Simulation summary

ThK2O3 (C2/m, #12) was studied in HSE06, where its theoretical E_g equals 5.27 eV.

Within r2SCAN, ZnCuPtPd (P4/mmm, #123) is found to have a formation enthalpy of -0.42 eV per atom.

MnCuNaTe2 (P3m1, #156) was studied in r2SCAN, where its largest atomic magnetic moment equals 4.22 μB, its μ_0M equals 0.00 T and its lowest energy among non-FM spin configurations, referenced to FM equals -79 meV per magnetic atom.

Within r2SCAN, BiKCl2F6 (C2/m, #12) (non-spin-polarized) is found to have a mass density of 3.68 g/cm3 and an atomization energy per atom of 3.02 eV per atom.

Within r2SCAN, Ni9Nb2Ti (Pmmn, #59) is found to have a mass density of 8.90 g/cm3, an energy above the lowest-energy combination of other phases of 20 meV per atom, an atomization energy per atom of 5.27 eV per atom and a total density of states (TDOS) at E_F of 0.66 per eV per atom.

Within r2SCAN+rVV10, Tl2OHCl (P2_1/m, #11) is found to have a ΔE_vac across an isolated layer of 0.00 eV.

Nb3In2S6 (R32, #155) was studied in r2SCAN+rVV10, where its formation enthalpy equals -1.11 eV per atom.

In the lab, PbF2 (phase not stated) shows a band gap of 5.8 eV (300 K). PbF2 (P-62m) was studied in HSE06, where its theoretical E_g equals 4.43 eV.

FeCoS2 (Pccm, #49) was studied in r2SCAN+rVV10, where its mean atomic volume equals 17.6 Å^3/atom.

In the lab, RbAuSe (Cmcm) shows a volume of 31.76 Å³/atom (diffraction). RbAuSe (Cmme) was studied in r2SCAN+rVV10, where its mean atomic volume equals 30.4 Å^3/atom.

Co2CO3Br2 (C2, #5) was studied in r2SCAN+rVV10, where its largest atomic magnetic moment equals 2.48 μB, its μ_0M equals 0.00 T and its lowest energy among non-FM spin configurations, referenced to FM equals -18 meV per magnetic atom.

Within HSE06, Y(CO3)(OH)·H2O (P2_1, #4) is found to have a theoretical E_g of 7.16 eV.

Within PBE, IrYSi (P2_13, #198) is found to have a mean atomic volume of 20.2 Å^3/atom.

CdRb4Cl6 (R-3c, #167) was studied in G0W0 with the Bethe-Salpeter equation (from r2SCAN) (remark: estimated for the indirect exciton, with the direct one at 6.01 eV), where its theoretical optical gap E_opt from G_0W_0 plus the Bethe-Salpeter equation equals 5.89 eV.

TiKF5 (Cmcm, #63) was studied in PBE, where its formation enthalpy equals -3.31 eV per atom.

Within HSE06, Cd3Tl2Se4 (Pmc2_1, #26) is found to have a theoretical lowest direct bandgap of 1.52 eV.

Within r2SCAN, AlPdZr (P-62m, #189) is found to have a rigidity modulus of 63 GPa and an E of 164 GPa.

Within PBE, Pt3Lu4Ge2 (P-62m, #189) is found to have a net magnetization of 0.00 μB/atom.

Within r2SCAN, Ga2Co6Mn3Ge6 (R-3m, #166) is found to have a mass density of 7.75 g/cm3, an energy above the lowest-energy combination of other phases of 166 meV per atom, an atomization energy per atom of 3.98 eV per atom and a total density of states (TDOS) at E_F of 0.44 per eV per atom.

As measured, VO2 (P21/c) has a band gap of 0.7 eV (300 K). VO2 (Fd-3m, #227) was studied in PBE, where its theoretical E_g equals 0.00 eV.

Cd2TlLiO4 (Cm, #8) was studied in r2SCAN, where its mean atomic volume equals 14.8 Å^3/atom.

In the lab, TiSb2 (I4/mcm) shows a volume of 21.51 Å³/atom (293 K, diffraction). Within r2SCAN+rVV10, TiSb2 (I4/mcm, #140) is found to have a mean atomic volume of 21.4 Å^3/atom.

Within r2SCAN+rVV10, BiAgCa (P6_3mc, #186) is found to have an incompressibility of 53 GPa.

OsLaRa2O6 (Fm-3m, #225) was studied in HSE06, where its theoretical lowest direct bandgap equals 2.18 eV, its mass density equals 9.02 g/cm3 and its energy above the lowest-energy combination of other phases equals -113 meV per atom.